## MnAl4 (space group Im-3m), on the lattice of MnGa4
r²SCAN results
average distance from each atom to its closest neighbor: 2.413 Å
mean bond length between the Al site and its 2 nearest neighbours: 2.413 Å

## Ti5W (space group P4/mmm)
HSE results
formation energy from the elements: 0.15 eV per atom

## Ti2Cd (space group P6_3/mmc)
r²SCAN results
remark: doubtful
highest spin magnetic moment among all atomic sites: 1.240 Bohr magnetons

## CaLa2Ir (space group R3m), at 4 GPa
GGA-PBEsol results
cell volume per atom: 31.2 A^3/atom

## Ga2AlPAs2 (space group Imm2)
r²SCAN results
B0: 79 GPa

## Pd2Ni (space group I4/mmm)
EAM (force field) results
VRH shear modulus G: 49.88 GPa
Young's modulus (Voigt–Reuss–Hill average): 136.3 GPa
elastic stiffness coefficient c11: 250.4 GPa
elastic stiffness coefficient c12: 108.2 GPa
elastic stiffness coefficient c13: 152.0 GPa
elastic stiffness coefficient c33: 199.1 GPa

## TiVCo2Bi2 (space group P-4m2), on the lattice of TiVCo2Sb2
GGA-PBEsol results
density of states N(E) averaged over approximately EF ± 0.2 eV: 0.742 states/eV per atom
spin polarization near EF: 87.52 %
highest spin magnetic moment among all atomic sites: 1.087 Bohr magnetons

## MgZnO2 (space group P-4m2), -1.5% biaxial strain in the (001) plane
PET-OMat-S (machine-learned potential) results
cell volume per atom: 12.2 A^3/atom

## YCuAl (space group P-62m)
LAK results
cell volume per atom: 19.6 A^3/atom

## MgCdS2 (space group R3m), at 1.5 GPa
GGA-PBEsol results
remark: without LO-TO splitting
highest-frequency Γ mode without LO–TO splitting: 348 cm-1

## NaMgBiO4 (space group I-4), at 20 GPa
GGA-PBEsol results
lowest zone-center optical phonon frequency (negative if imaginary): 65.45 cm-1

## stannite Cu2HgGeS4 (space group I-42m)
PET-MAD-S 1.6 (machine-learned potential) results
formation energy from the elements: -0.40 eV per atom

## SiH3Br (space group Cmc2_1), at 4 GPa
HSE06+D3 results
cell volume per atom: 13.7 A^3/atom

## TaIrRhZn (space group I-4m2)
SevenNet-l3i5 (machine-learned potential) results
lowest zone-center optical phonon frequency (negative if imaginary): 62.86 cm-1

## SiC (space group P4_2/mnm)
r²SCAN results
calculated smallest direct gap: 3.294 eV
experimental value: SiC (3C, F-43m): smallest direct gap = 6.0 eV (298 K)

## La3Bi6SbAs2 (space group C2/m), +0.5% biaxial strain in the (010) plane
HISS+SOC results
calculated bandgap energy: 0.00 eV

## SiGe5Sb8 (space group Cc)
PET-MAD-S 1.6 (machine-learned potential) results
formation energy from the elements: 0.25 eV per atom

## alpha-Rh2As
SCAN results
density of states N(E) averaged over approximately EF ± 0.2 eV: 0.334 states/eV per atom
mean magnitude of the group velocity on the Fermi surface: 8.423 10⁵ m/s

## CaCrO4 (space group I4_1/amd), at 10 GPa
GGA-PBEsol results
cell volume per atom: 12.3 A^3/atom
experimental value: CaCrO4 (I41/amd) at ambient pressure: volume = 13.89 Å³/atom (diffraction)

## InSb3P2As2 (space group Cm), on the lattice of InGa3P2As2
GGA-PBEsol results
remark: without LO-TO splitting
highest-frequency Γ mode without LO–TO splitting: 231 cm-1

## WPt2 (space group Immm), +2% biaxial strain in the (001) plane
EAM (force field) results
remark: without LO-TO splitting
highest-frequency Γ mode without LO–TO splitting: 139 cm-1

## Ti4Al3 (space group I4/mmm)
HSE results
calculated bandgap energy: 0.00 eV

## SrCaSb4 (space group P-1)
r²SCAN results
cell length a: 6.460 Å
unit cell dimension b: 6.479 Å
unit-cell parameter c: 9.306 Å
theoretical density: 5.472 g/cc
average distance from each atom to its closest neighbor: 3.049 Å
shortest Ca–neighbor distance in the first coordination shell: 3.328 Å

## HfVPtS6 (space group P3m1)
LDA results
magnetic moment: 0.12 μ_B/atom

## InY4Zn2Al (space group R-3m)
GGA-PBEsol results
lowest zone-center optical phonon frequency (negative if imaginary): 78.75 cm-1
ρab (phonon-limited, 300 K): 49.68 uOhm cm
phonon-limited electrical resistivity ρc at 300 K: 69.61 uOhm cm
electron-phonon coupling strength λ: 0.263
electron mean free path λ (300 K): 5.910 nm

## PtPbF6 (space group R-3), on the lattice of NiPbF6
r²SCAN results
remark: without LO-TO splitting
highest-frequency Γ mode without LO–TO splitting: 626 cm-1

## TiMnSn2O8 (space group Immm)
LDA results
highest spin magnetic moment among all atomic sites: 2.886 Bohr magnetons

## GdTlS2 (space group R-3m)
PBEsol+U+SOC results
highest spin magnetic moment among all atomic sites: 6.829 Bohr magnetons
max. abs. orbital moment on a single atom: 0.007 Bohr magnetons

## MgCdZn2S4 (space group P-42m)
PET-MAD-S 1.6+D3(BJ) (machine-learned potential) results
B0: 69 GPa

## Zr2GaC (space group R-3m)
r2SCAN+rVV10 results
density of states N(E) averaged over approximately EF ± 0.2 eV: 0.306 states/eV per atom
mean magnitude of the group velocity on the Fermi surface: 5.773 10⁵ m/s
ΔE relative to R3m: -23.76 meV atom⁻¹

## Sc2AlN3 (space group P-3m1), -1.5% biaxial strain in the (0001) plane
evGW0@PBEsol results
calculated bandgap energy: 1.58 eV

## TaNbRu6 (space group P4/mmm)
HSE results
calculated bandgap energy: 0.00 eV